Ti3HfCN3 (P4mm) by SevenNet-l3i5 (machine-learned potential) (remark: without LO-TO splitting) => top zone-centre optical mode 627 cm^-1
CdZnO2 (P-4m2) by PBEsol => incompressibility 123 GPa
alpha-BeSO4, -2% (001) biaxial strain by PBEsol => atomic volume 11 Å³/atom; vs expt.: unstrained BeSO4 (I-4): volume = 11.59 Å³/atom (diffraction)
rock-salt ZrC (Fm-3m), +3% biaxial strain in the (001) plane, other dimensions held by PBEsol => electron-phonon resistivity at 300 K 22 μΩ·cm; vs expt.: unstrained ZrC (cubic, Fm-3m): resistivity = 70 μΩ cm